MgZn2-type YTc2: calculated and measured properties

Volume: calculated: DFT (PBE) 18.52 Å³/atom; r2SCAN meta-GGA 18.33 Å³/atom; r2SCAN+rVV10 18.18 Å³/atom | expt.: 18.43 Å³/atom (diffraction)